GdCu4Al8 (I4/mmm): theory against experiment

Lattice constant a. In the lab it is 8.748 Å (CeMn4Al8 type) and 8.751 Å (single crystal). Calculations give 8.863 Å with PBE+U.

Lattice constant c. Measurements give 5.146 Å (CeMn4Al8 type) and 5.148 Å (single crystal). Calculations give 5.122 Å with PBE+U.